DFT results

With PET-OMat-S+D3(BJ) (machine-learned potential), we obtain for monoclinic ordered GaP0.5As0.5 [Cm] (at the lattice parameters of In2PAs) a GH of 32.61 GPa, an isotropic Young's modulus in the Voigt–Reuss–Hill (VRH) scheme of 62.98 GPa, a Poisson's ratio νH in the Hill approximation of -0.034, a longitudinal sound velocity vl (polycrystalline) of 4.093 km/s, a vt (polycrystal) of 2.941 km/s and a ΘD (elastic) of 315.6 K.
With PET-MAD-S 1.6 (machine-learned potential), we obtain for rhombohedral MgSrI4 [R-3m] (remark: without LO-TO splitting) a highest-frequency Γ mode without LO–TO splitting of 272 cm^-1.
With HSE06@PBE, we obtain for cubic KCsTe [F-43m] (at the lattice parameters of CsKSe) a theoretical band gap Eg of 2.95 eV.
With DFT-PBE, we obtain for monoclinic WHfO4 [Pc] ((010) biaxial strain, ε = -1.6%) a DOS near EF (about ±0.4 eV) of 0.347 states/eV per atom, an elastic strain energy of 6.587 meV per atom and a mean biaxial stress (tension positive) of -5.645 GPa.
With DFT-PBE, we obtain for LaCrGe3 [P63/mmc] (-1.5% biaxial strain in the (11-20) plane) a net magnetic moment μ of 0.25 μB per atom. Measurements on unstrained LaCrGe3 (hexagonal, P63/mmc) find a saturation moment per atom of 0.25 μB.
With HSE06@PBE, we obtain for monoclinic ordered Sn0.25Ge0.75Se [Pm] a theoretical minimum direct energy gap of 1.307 eV.
Calculations on a sheet of Ge2SSe with HSE06@PBE yield a theoretical minimum direct energy gap of 1.545 eV.
Calculations on monoclinic V3Li3S5Se [Cm] ((001) biaxial strain, ε = -0.75%) with PET-OMAD-S (machine-learned potential) yield a volume of 14.4 Å^3/atom.
Calculations on rhombohedral ordered PbS0.5Se0.5 [R-3m] (at a pressure of 2 GPa) with rev-vdW-DF2 yield a volume of 26.9 Å^3/atom.
With PET-MAD-S 1.6 (machine-learned potential), we obtain for tetragonal RbCsFCl [P4/mmm] a lowest zone-center optical phonon frequency (negative if imaginary) of -78.69 cm^-1.
Calculations on monoclinic scandium aluminate [Cm] with r²SCAN+D3(BJ) yield a theoretical band gap Eg of 3.58 eV.
Calculations on trigonal AlIn2P3 [P3m1] with PET-OMat-S (machine-learned potential) yield a volume of 24.5 Å^3/atom.